Simulation summary

Q: What does PBEsol+DMFT at 600 K with a fixed double counting give for Fe3Al2Ge (P-3m1) (double counting: fixed, bands: pbesol, kelvin: 600)?
A: The spectral weight on magnetic ions normalised to the total at the poorer edge of the DMFT energy gap, assigned 0 if there is no gap or a broad band sets it is 0.00 % and the DMFT average long-lived local moment per Fe atom is 0.45 μB.

Task: estimate the DFT-LDA result for Mo2GaC MAX phase.
Answer: magnetization M 0.0 μB/atom

Task: estimate the r2SCAN meta-GGA result for Fe5Al6 (Immm).
Answer: magnetization M 0.0 μB/atom

Q: What does r2SCAN meta-GGA give for LiCuF2 (R-3m)?
A: The energy of the chalcopyrite polymorph relative to this structure is 190 meV per atom.

Task: estimate the r2SCAN meta-GGA result for chalcopyrite BeSiAs2.
Answer: V/N 19 Å^3/atom

Task: estimate the r2SCAN meta-GGA result for Cu3AsTe4 (I-42m).
Answer: V/N 26 Å^3/atom

Task: estimate the r²SCAN+rVV10 result for NaAgCdS2(11-22) surface (P3m1).
Answer: specific surface energy 0.6 J/m²

Q: What does r²SCAN0 give for KLu3F10 (Fm-3m)?
A: The V/N is 13 Å^3/atom.
Experimentally, KLu3F10 (P63mc) has a volume of 13.16 Å³/atom (293 K, diffraction).

Q: What does HSE06 hybrid DFT give for Ag2HgSiTe4 (I-4)?
A: The calculated energy gap is 1.1 eV.

Q: What does G0W0 with spin-orbit coupling give for Bi2Zr2O7 (Fd-3m)?
A: The calculated energy gap is 3.7 eV.
In the lab, Bi2Zr2O7 (defect fluorite, Fm-3m) shows a band gap of 2.27 eV (powder, UV-Vis-NIR diffuse reflectance).

Task: estimate the G0W0 with the Bethe-Salpeter equation (from r²SCAN) result for Na3SbO4 (sodium orthoantimonate) (P2/c).
Answer: calculated G0W0+BSE optical gap 4.49 eV, lowest zero-momentum exciton energy E_X (G0W0/BSE) 4.49 eV and binding energy E_b of the lowest singlet exciton (G₀W₀ bands) 0.75 eV

Task: estimate the r²SCAN+rVV10 result for rock salt lanthanum antimonide (Fm-3m).
Answer: modulus of rigidity 34 GPa and Young's modulus (Y) 85 GPa

Q: What does r²SCAN+rVV10 give for the (010) surface of HfSe5 (Cmcm)?
A: The specific surface energy is 0.1 J/m².

Q: What does HSE06 hybrid DFT give for Ca5Al2Sb6 (Pbam)?
A: The calculated minimum direct band gap is 0.63 eV and the calculated band gap with SOC is 0.55 eV.
Experiment gives it an optical gap of 0.65 eV (Ca5Ga2As6 type, optical absorption) and a band gap of 0.5 eV.

Q: What does r2SCAN meta-GGA give for Zr2RuAl3 (P63/mmc)?
A: The compression modulus is 145 GPa.

Task: estimate the r2SCAN meta-GGA result for the (111) surface of A15 Nb3Pt (Pm-3n).
Answer: vacuum work function 3.9 eV

Task: estimate the r2SCAN meta-GGA result for NbAu (Cmme).
Answer: theoretical density 13.63 g/cc, ΔE vs. competing phases 41 meV per atom, cohesive energy 5.07 eV per atom and D(E_F) 0.63 per eV per atom

Q: What does r²SCAN+rVV10 give for Cu2CdSiS4 (Pmn2_1)?
A: The formation enthalpy is -0.6 eV per atom.

Q: What does DFT-LDA give for YNiC (P42/mmc) (compare: mixture)?
A: The LDA-calculated energy gap is 0.00 eV.

Q: What does r2SCAN meta-GGA give for the (40-1) surface of Fe7Ni3 (C2/m)?
A: The specific surface energy is 2.4 J/m².

Task: estimate the AMSET (on r²SCAN's bands) result for SbAsSe3 (P2_1/c) (light: 638, lifetime: 1, gap: HSE06, bands: semilocal).
Answer: μ_n in the cell 16.7 cm²/Vs and hole mobility in the cell 45.7 cm²/Vs

Q: What does r²SCAN+DMFT at 600 K with a fixed double counting give for TbFe4Al8 (I4/mmm) (remark: 4f levels left out)?
A: The spectral weight on magnetic ions normalised to the total at the poorer edge of the DMFT energy gap, assigned 0 if there is no gap or a broad band sets it is 0.00 %.

Task: estimate the r2SCAN meta-GGA result for Ta4MoFe(103) surface (P4/mmm).
Answer: vacuum work function 4.7 eV

Q: What does r2SCAN meta-GGA give for La3Si2 (P4/mbm)?
A: The formation enthalpy is -0.7 eV per atom.